* Sm3TaO7 (Cmcm): PBE0 (remark: 4f levels left out) theoretical bandgap 5.80 eV
* rhombohedral TaSe (R-3m, rhombohedral): r2SCAN+D4 theoretical bandgap 0.00 eV
* cubic Tl4MoO5 (P2_13, cubic): HSE theoretical bandgap 3.33 eV
* monoclinic AgAu2ScGa2O6 (C2/m, monoclinic): G0W0 with spin-orbit coupling theoretical bandgap 2.18 eV
* trigonal Ba2CaTe3 (P-3m1, trigonal): HSE theoretical bandgap 2.18 eV
* tetragonal Zn4BeS5 (I-4m2, tetragonal): HSE theoretical bandgap 3.76 eV
* FeIr (Pm-3m): r²SCAN theoretical bandgap 0.00 eV
* MgRu2OsSi4 (P-1): HSE theoretical bandgap 0.71 eV
* monoclinic AgGa15O16F16 (P2, monoclinic): r2SCAN+rVV10 theoretical bandgap 1.85 eV
* tetragonal Ti2GeO6 (I4/m, tetragonal): HSE theoretical bandgap 4.05 eV
* NiPd3Pt2 (P4/mmm): r²SCAN theoretical bandgap 0.00 eV
* orthorhombic ordered Ga0.25Al0.75N (Pmn2_1, orthorhombic): HSE theoretical bandgap 5.00 eV [experimental value: Ga0.25Al0.75N (alloy, wurtzite, P63mc): band gap 5.25 eV (film, 300 K, deep-UV photoluminescence)]
* monoclinic LiGeSi2As3 (C2/m, monoclinic): HSE theoretical bandgap 1.62 eV
* monoclinic CsAg2I3 (P2_1, monoclinic): HSE theoretical bandgap 3.21 eV
* monoclinic Cu2HgSnTeS3 (Cm, monoclinic): HSE theoretical bandgap 0.63 eV
* orthorhombic ZnAlAsS (Pmn2_1, orthorhombic): HSE theoretical bandgap 2.55 eV
* monoclinic Li3Sb(OH)6Cl2 (C2, monoclinic): HSE theoretical bandgap 5.83 eV
* orthorhombic BaY2ZnO5 (Pnma, orthorhombic): HSE theoretical bandgap 4.71 eV
* triclinic Ag7CmV7MoO8F32 (P1, triclinic): HSE theoretical bandgap 0.99 eV
* Ga5Al3GeO14 (P1): GGA-PBEsol theoretical bandgap 3.16 eV
* orthorhombic CsYCdSe3 (Cmcm, orthorhombic): HSE theoretical bandgap 3.14 eV [experimental value: optical gap 2.54 eV (for light along the 11.1 Å axis, at an unstated temperature, by optical absorption, on a single crystal)]
* tetragonal Cu2CdSiS4 (I-42m, tetragonal): HSE theoretical bandgap 2.37 eV [experimental value: Cu2CdSiS4 (orthorhombic, Pmn21): band gap 2.45 eV]
* Ge (P43212): G0W0 with spin-orbit coupling theoretical bandgap 0.91 eV
* LiSi2N3 (Cmc21): DD-r2SCANH theoretical bandgap 7.63 eV [experimental value: band gap 6.4 eV (powder)]
* orthorhombic NdNiAl (Pnma, orthorhombic): r²SCAN (remark: 4f levels left out) theoretical bandgap 0.00 eV
* monoclinic Zn2As2O7 (C2/c, monoclinic): G0W0 with spin-orbit coupling theoretical bandgap 5.08 eV
* monoclinic KTh2(AsO4)3 (C2/c, monoclinic): HSE theoretical bandgap 6.19 eV
* SnGe9 (P-1): HSE theoretical bandgap 0.48 eV [experimental value: Ge0.9Sn0.1 (alloy, Fd-3m): smallest direct gap 0.53 eV (film, 59 nm, 82 K, photovoltage spectroscopy)]
* orthorhombic Al7As3S6 (F222, orthorhombic): G0W0 with spin-orbit coupling theoretical bandgap 3.18 eV
* orthorhombic CsZnScSe2S (Cmcm, orthorhombic): HSE theoretical bandgap 2.76 eV
* cubic ThVN3 (Pm-3m, cubic): r²SCAN theoretical bandgap 0.00 eV
* trigonal Ni6Cr2O9 (P-31m, trigonal): HSE theoretical bandgap 4.54 eV